{"compound": "AuZn15O12S4", "space_group": "No. 8", "method": "DFT (r2SCAN)", "remark": "the magnetic order is undecided", "maximum local magnetic moment [μ_B]": 0.28, "magnetisation μ0M [T]": 0.03, "magnetic energy difference ΔE = E_other − EFM (lowest-energy other order) [meV per magnetic atom]": -3}
{"compound": "ZnCs2Se2", "space_group": "No. 72", "system": "Va_Se×, Se-rich regime", "method": "hybrid DFT (HSE06)", "ΔEf [eV]": 3.70}
{"compound": "CaSb2", "space_group": "No. 11", "method": "hybrid DFT (HSE06)", "calculated bandgap energy [eV]": 0.00, "measured": "band gap = 0 eV (a metal, no gap)"}
{"compound": "ZrCrAgS4", "space_group": "No. 74", "method": "hybrid DFT (HSE06)", "calculated bandgap energy [eV]": 1.41}
{"compound": "NaCuHf2Se5", "space_group": "Cmcm", "method": "hybrid DFT (HSE06)", "calculated bandgap energy [eV]": 1.19}
{"compound": "MgTe2O5", "space_group": "No. 60", "system": "(001) slab", "method": "r2SCAN+rVV10", "CBM depth below vacuum (semi-local functional) [eV]": 2.00, "semilocal IP [eV]": 4.69}
{"compound": "Ca12RuV7O32", "space_group": "P1", "method": "DFT (r2SCAN)", "bulk modulus K [GPa]": 90}
{"compound": "K2AgVSe4", "space_group": "Fddd", "system": "(011) surface", "method": "r2SCAN+rVV10", "surface energy [J/m^2]": 0.24}
{"compound": "Tc2Nb3", "space_group": "No. 123", "method": "DFT (r2SCAN)", "formation energy from the elements [eV/atom]": -0.34}
{"compound": "In2Ba", "space_group": "No. 74", "system": "treated as non-magnetic", "method": "DFT (r2SCAN)", "formation energy from the elements [eV/atom]": -0.66}
{"compound": "MoNi5", "space_group": "C2/m", "method": "DFT (r2SCAN)", "theoretical density [g cm⁻³]": 9.64, "energy relative to competing phases [meV per atom]": 33, "E_coh [eV/atom]": 4.82, "N(EF) [per eV per atom]": 1.01}
{"compound": "SrLiSb", "space_group": "No. 62", "method": "DFT (r2SCAN)", "bulk modulus K [GPa]": 36}